MnGa (Cmcm, No. 63), +2.4% shear strain between [100] and [010]
functional: PET-OMat-S (machine-learned potential)
remark: without LO-TO splitting
highest phonon wavenumber at q = 0 (without LO–TO splitting): 264 cm⁻¹

TiHfSSe3 (P3m1)
functional: PBEsol+DMFT
maximum dynamically screened moment of a d shell in the paramagnetic state: 0.067 μB
maximum equal-time d-shell moment: 1.453 μB
ratio of the quasiparticle effective mass to the band mass: 1.084

YAgAs (P6_3/mmc, No. 194), on the lattice of YPdAs
functional: DFT-PBEsol
D(E) averaged from about 0.2 eV below to about 0.2 eV above EF: 0.567 states/eV per atom
polarization-averaged intraband plasma energy: 3.936 eV
ħω_p,ab: 3.543 eV
unscreened plasma frequency along c: 4.624 eV
orientationally averaged ρλ figure of merit: 14.83 10⁻¹⁶ Ω m²
product of resistivity and electron mean free path in the ab plane: 19.51 10⁻¹⁶ Ω m²

Ir4P4Te3S (R3, No. 146), +1.5% biaxial strain in the (0001) plane
functional: DFT-HSE06
length of lattice vector a: 8.493 Å
lattice parameter c: 10.29 Å
theoretical density: 10.13 g/cm3
mean nearest-neighbor separation: 2.382 Å
shortest bond length from Ir to its first coordination sphere: 2.374 Å
longest Ir bond length in the first coordination shell: 2.602 Å

Rb3K3TeS2Se3 (R3, No. 146), -0.75% uniaxial strain along [1-100]
functional: DFT-r2SCAN
lowest Γ-point phonon frequency excluding acoustic modes (imaginary reported as negative): 43.92 cm⁻¹

rhombohedral BiAlO3 (R3c, No. 161), +2.4% biaxial strain in the (11-20) plane, other dimensions held
functional: DFT-r2SCAN
static εr: 34.8
experiment: unstrained BiAlO3 (rhombohedral, R3c): static permittivity 94.2 (ceramic, 298 K)

YAg2GaSi (Cmcm, No. 63)
functional: DFT-HSE06
ΔHf: -0.42 eV per atom

Cd2Hg2ZnS5 (R3m, No. 160), +1.5% biaxial strain in the (0001) plane
functional: r2SCAN+D4
volume per atom: 24.6 Å³ per atom

Cu4HfTe4 (I-42m, No. 121)
functional: PET-OMAD-S (machine-learned potential)
second-order elastic constant C44: 28.84 GPa
Poisson's ratio (Hill): 0.302
polycrystalline longitudinal elastic wave velocity vl: 3.567 km s⁻¹
polycrystalline transverse sound velocity: 1.899 km s⁻¹
θD from elastic constants: 218.9 K

CrAu3 (Pm-3m)
functional: rSCAN
net magnetization: 1.16 μB/atom

Au3Ni2In (P-6m2)
functional: PET-OMat-S (machine-learned potential)
ΔHf: 0.11 eV per atom

Sr2Pd2Au2Si3Ge (C2)
functional: vdW-DF
remark: doubtful: it includes the strain energy of another functional's geometry
ΔHf: -0.54 eV per atom

Cd5SeTe4 (R3m, No. 160), -3% biaxial strain in the (0001) plane, other dimensions held
functional: DFT-HSE06
calculated VBM–CBM gap: 1.28 eV
experiment: unstrained Cd5SeTe4 (alloy, F-43m): band gap 1.43 eV (photoluminescence)

VCuAs (P4/nmm, No. 129)
functional: PBEsol+DMFT
maximum dynamically screened moment of a d shell in the paramagnetic state: 0.289 μB
maximum equal-time d-shell moment: 1.849 μB
ratio of the quasiparticle effective mass to the band mass: 1.271

Ni6Ga4AlSn (I4/mmm, No. 139)
functional: rMS-RPBEl
D(E) averaged from about 0.4 eV below to about 0.4 eV above EF: 0.378 states/eV per atom

scheelite-type sodium bismuth tungstate (I-4, No. 82)
functional: WC
volume per atom: 13.3 Å³ per atom

Na6OSe2 (P-3m1, No. 164), on the lattice of Na6OTe2
functional: DFT-r2SCAN
mean nearest-neighbor separation: 2.498 Å
average distance from the Se site to its 12 nearest neighbors: 3.328 Å

Cd5STe4 (R3m, No. 160), +1.6% uniaxial strain along [1-100]
functional: Stillinger-Weber (force field)
total energy per atom referenced to zero strain: 1.530 meV atom⁻¹
applied uniaxial stress (σ > 0 for tension): 0.979 GPa

CsAu2F3 (Immm, No. 71), on the lattice of CsAg2F3
functional: DFT-PBEsol
remark: without LO-TO splitting
highest phonon wavenumber at q = 0 (without LO–TO splitting): 243 cm⁻¹

kotulskite (palladium monotelluride), +2.4% uniaxial strain along [1-100]
functional: DFT-HSE06
lowest Γ-point phonon frequency excluding acoustic modes (imaginary reported as negative): 66.66 cm⁻¹

TaZrC (P31m, No. 157)
functional: DFT-PBEsol
remark: without LO-TO splitting
highest phonon wavenumber at q = 0 (without LO–TO splitting): 629 cm⁻¹

Cd3Zn2STe4 (Cm, No. 8)
functional: evGW0@r2SCAN
calculated Eg (direct): 1.861 eV

AuInSn (P4_2/mmc, No. 131)
functional: DFT-PBEsol
lowest Γ-point phonon frequency excluding acoustic modes (imaginary reported as negative): 49.46 cm⁻¹
phonon contribution to the basal-plane electrical resistivity at 300 K: 12.52 μΩ cm
e-ph resistivity at 300 K (I ∥ c): 13.68 μΩ cm
electron-phonon coupling strength λ: 0.460
electron mean free path at 300 K: 10.50 nm

V5Fe (P4/mmm, No. 123)
functional: DFT-PBEsol
D(E) averaged from about 0.2 eV below to about 0.2 eV above EF: 0.947 states/eV per atom
Hill shear modulus: 65.85 GPa
Young's modulus (Voigt–Reuss–Hill average): 179.5 GPa
second-order elastic constant C11: 332.0 GPa
second-order elastic constant C12: 175.5 GPa
second-order elastic constant C13: 152.3 GPa

TeSe3O (P1)
functional: DFT-PBEsol
θD from elastic constants: 177.1 K

Cd3HgSTe3 (Pm, No. 6)
functional: DFT-HSE06
calculated Eg (direct): 0.906 eV

hafnium lead carbide MAX phase, +1.5% biaxial strain in the (0001) plane
functional: PET-MAD-S 1.6 (machine-learned potential)
total energy per atom referenced to zero strain: 6.109 meV atom⁻¹
mean biaxial stress (tension positive): 3.574 GPa

Ni5Ag3 (Cmmm)
functional: DFT-PBEsol
polycrystalline longitudinal elastic wave velocity vl: 5.065 km s⁻¹
polycrystalline transverse sound velocity: 2.502 km s⁻¹
θD from elastic constants: 358.3 K

Sr2ZnCd3Ge2Si2 (C2, No. 5)
functional: PET-OMat-S (machine-learned potential)
remark: without LO-TO splitting
highest phonon wavenumber at q = 0 (without LO–TO splitting): 325 cm⁻¹

WP4 (C2/m)
functional: rSCAN
D(E) averaged from about 0.2 eV below to about 0.2 eV above EF: 0.285 states/eV per atom

rhombohedral bismuth ferrite, +2% biaxial strain in the (10-10) plane, other dimensions held
functional: DSH
calculated VBM–CBM gap: 4.49 eV

In4GaP4Sb (R3m)
functional: GFN1-xTB (tight binding)
remark: without LO-TO splitting
highest phonon wavenumber at q = 0 (without LO–TO splitting): 359 cm⁻¹